DFT results

When the barium nickel molybdenum oxide Ba2NiMoO6 (Fm-3m) (on the lattice of Sr2NiMoO6) is calculated with PBE+U, the maximum local spin moment is 1.711 μ_B. In the lab, Ba2NiMoO6 (Fm-3m) shows an ordered moment of 2.04 μB (for Ni, by neutron diffraction, on a powder).